CNSi2Zr4 [P-3m1, No. 164], under biaxial strain of -2.25% in the (0001) plane; r2SCAN (remark: without LO-TO splitting); highest phonon wavenumber at q = 0 (without LO–TO splitting) 584 cm-1
NiAs-type BaO [P63/mmc, No. 194], under biaxial strain of -3% in the (11-20) plane; LDA (remark: without LO-TO splitting); highest phonon wavenumber at q = 0 (without LO–TO splitting) 458 cm-1 [experimental value: unstrained BaO (Fm-3m): highest zone-centre phonon = 146 cm⁻¹ (infrared TO mode)]